Calculated properties

Within PBE+D3(BJ), S3Sb2 [C2/m] (uniaxial strain ε = -4.5% along [100]) is found to have a conduction-band effective mass of 0.23 m_e.
Experiment gives unstrained SrTiO3 (Pm-3m) a shear modulus of 115 GPa and a Young's modulus of 285 GPa. Experiment gives unstrained SrTiO3 (cubic perovskite, Pm-3m) a C11 of 317.6 GPa (single crystal, 295 K) and a C12 of 103 GPa (298 K). Experiment gives unstrained SrTiO3 (cubic, Pm-3m) a C44 of 127 GPa. SrTiO3 [Pm-3m] (on the lattice of SrMnO3) was studied in RPBE, where its G_Hill equals 127.7 GPa, its isotropic Young's modulus in the Voigt–Reuss–Hill (VRH) scheme equals 318.3 GPa, its C11 equals 383.8 GPa, its C12 equals 121.5 GPa and its C44 equals 125.5 GPa.
Within PBEsol, InNi4Zr [F-43m] is found to have a volume of 13.3 Å3/atom.
When Si (P63/mmc) is measured, a = 3.8, c = 6.28 Å (δ-Si, α-La type, decompressed from β-Si). When Si (Fd-3m) is measured, the density is 2328 kg/m³ (300 K, n-type). Within PBE, hexagonal diamond Si [P63/mmc] is found to have a ρ of 2.282 g/cc, a mean NN distance of 2.363 Å, a lattice parameter a of 3.851 Å, a lattice constant c of 6.364 Å and a closest interatomic contact involving silicon of 2.363 Å.
Within r²SCAN+rVV10, Sn6C5Ge [P3m1] (remark: doubtful: it includes the strain energy of another functional's geometry) is found to have an enthalpy of formation of 0.71 eV per atom.
Measurements on CGaMn3 (Pm-3m) find an ordered moment of 1.8 μB (for Mn, in the antiferromagnetic state, by neutron diffraction). antiperovskite CGaMn3 (AFM, alternating (111) planes) was studied in PBEsol, where its near-Fermi-level density of states (DOS, window half-width ≈ 0.4 eV) equals 0.861 states/eV per atom, its highest spin magnetic moment among all atomic sites equals 1.511 Bohr magnetons and its total energy relative to the ferromagnetically initialized calculation equals 13.02 meV per Mn atom.
GeO4Zn3 [R3m] (+1.5% (0001) biaxial strain, out-of-plane dimension fixed) was studied in r²SCAN+rVV10, where its computed minimum direct band gap equals 0.949 eV.
Within PBEsol, an atomically thin sheet of Se4SnV (+1% in-plane uniaxial strain perpendicular to the shortest lattice vector) is found to have a resulting in-plane strain in the transverse direction of -0.226 %.
Measurements on InPS4 (I-4) find a C44 of 22.8 GPa (Brillouin scattering). InPS4 [I-4] was studied in PET-OMAD-S (machine-learned potential), where its C44 equals 17.79 GPa, its ν_VRH equals 0.257, its polycrystalline longitudinal elastic wave velocity v_l equals 3.286 km/s, its transverse sound velocity v_t of the polycrystalline aggregate equals 1.879 km/s and its Debye temperature derived from elastic moduli equals 215.6 K.
Within PBE, ordered AgTa0.5Nb0.5O3 [R3] is found to have a volume of 12.6 Å3/atom.
Within PBEsol, Rb2ClBr [P4/mmm] is found to have a computed minimum direct band gap of 4.025 eV.
Within PBEsol, ordered Zr0.5Ti0.5PdSn [P-4m2] is found to have a volume of 20.1 Å3/atom.
Within PBE, TiNiAl2 [Fm-3m] is found to have a volume of 14.2 Å3/atom.
In experiments on CuGaS2 (I-42d), the hole mass is 0.69 m_e (single crystal, Hall-effect analysis). Within PBE, CuGaS2 [P63/mmc] is found to have a m_h* (harmonic average over directions) of 0.654 m_e.
Within PET-OMat-S (machine-learned potential), Br3KNa [R-3c] is found to have an enthalpy of formation of -1.28 eV per atom.
Within PBEsol, FeLaO6Sc2 [I-42m] (remark: not the ground state; doubtful) is found to have a conduction-band effective mass of 2.09 m_e.